Calculated properties

crystal & symmetry & experiment & method & remark & volume [Å³/atom] \\
\hline
monoclinic Zn3MgSi4O12 & C2, #5 & - & SevenNet-0 (machine-learned potential) & - & 14.4 \\
orthorhombic Cd2SSe & Pmn2_1, #31 & - & DFT-PBEsol & - & 26.5 \\
HfZrCl8 & P2 & - & PBE+D3(BJ) & doubtful & 27.3 \\
hexagonal copper indium sulfide (CuInS2) & P6_3/mmc, #194 & CuInS2 (I-42d): volume = 21.22 Å³/atom (diffraction) & CHGNet 0.3.0+D3(BJ) (machine-learned potential) & doubtful: it relaxed to a cell whose proportions differ from the given one's by over 8% & 21.6 \\
monoclinic Zn2Ge2As3P & C2, #5 & - & SevenNet-l3i5 (machine-learned potential) & - & 22.7 \\
Sc2Al & P63/mmc & - & rev-vdW-DF2 & - & 20.9 \\
ZrTi3S8 & Cmmm & - & MACE-MPA-0+D3(BJ) (machine-learned potential) & - & 19.8 \\
orthorhombic intermetallic TiW & Cmmm, #65 & - & DFT-PBE & - & 16.2 \\
tetragonal CuSnO2 (copper tin oxide) & P4mm, #99 & - & PBE+D3(BJ) & - & 15.1 \\
monoclinic HfTaSe4 (hafnium tantalum selenide) & P2/m, #10 & - & PBE+D3(BJ) & - & 22.3 \\
orthorhombic antimony tritelluride (Sb2Te3) & Pnma, #62 & Sb2Te3 (R-3m): volume = 31.97 Å³/atom (302 K, diffraction) & PBE+D3(BJ) & - & 31.6 \\
hexagonal intermetallic LaPt5 & P6/mmm, #191 & volume = 18.42 Å³/atom (diffraction) & DFT-PBEsol & - & 18.3 \\
monoclinic SnGeBr2I2 & P2/m, #10 & - & r2SCAN+rVV10 & - & 34.7 \\
orthorhombic indium(I) bromide (InBr) & Cmcm, #63 & volume = 32.67 Å³/atom (diffraction) & DFT-r2SCAN & - & 32.5 \\
AgCo3 & Pm-3m & - & PET-OMat-S (machine-learned potential) & - & 12.6 \\
rhombohedral BaSrZr2O6 (barium strontium zirconium oxide) & R3m, #160 & - & DFT-PBEsol & - & 14.4 \\